Simulation summary

r2SCAN+rVV10 gives Cs2HgCl2 (P4/nmm) a density of 4.40 g cm⁻³, an energy above the lowest-energy combination of other phases of 115 meV per atom and a cohesion energy of 2.74 eV per atom.

HSEsol gives CsAlTe2 (I-42d) a volume per atom of 38.4 Å³ per atom.

r2SCAN predicts that LaPt2AlGe (P4/nmm) has a total magnetic moment per atom of 0.00 μB per atom.

r2SCAN gives Fe2SnS4 (I4) a largest atom-resolved magnetic moment of 3.25 μ_B and a net magnetization of 0.00 T.

r2SCAN predicts that AgKO6Ta2 (Fm-3m) has an E_form of -2.57 eV per atom.

r2SCAN predicts that F3Ni (P312) has a volume per atom of 10.1 Å³ per atom.

r2SCAN predicts that MgO9V8 (C2/m) has a largest atom-resolved magnetic moment of 2.09 μ_B, a net magnetization of 0.00 T and an energy change from FM to the most stable non-FM ordering of -413.7 meV per magnetic atom.

PBEsol gives B2NdRh6Tl (Fm-3m) a volume per atom of 14.4 Å³ per atom.

r2SCAN predicts that SrPbO2 (C2/c) has an E_form of -2.08 eV per atom.

r2SCAN predicts that F6Hg2Sn (R-3) has an ion-clamped dielectric constant (r²SCAN) of 3.08.

r2SCAN+rVV10 gives N8Sn3Sr4Zn2 (P-3m1) a density of 6.62 g cm⁻³, an energy above the lowest-energy combination of other phases of 25 meV per atom and a cohesion energy of 4.02 eV per atom.

r2SCAN predicts that LaOSeTl (R-3m) has a total magnetic moment per atom of 0.00 μB per atom.

Measurements on CoF3 (R-3c) find a formation enthalpy of -185 kcal/mol (298 K). r2SCAN+U gives CoF3 (Ibam) an E_form of -2.12 eV per atom.

When B6Ba2MgO12 (R-3) is measured, the volume is 11.57 Å³/atom (293 K, diffraction). r2SCAN predicts that B6Ba2MgO12 (R-3) has a volume per atom of 11.4 Å³ per atom.

r2SCAN gives MnRh2Si (Fm-3m) a largest atom-resolved magnetic moment of 3.82 μ_B, a net magnetization of 1.11 T, a Fermi-level spin polarization magnitude of 85 % and an energy change from FM to the most stable non-FM ordering of 96 meV per magnetic atom.

r2SCAN gives CGd4N2Se (P21/m) a volume per atom of 18.0 Å³ per atom.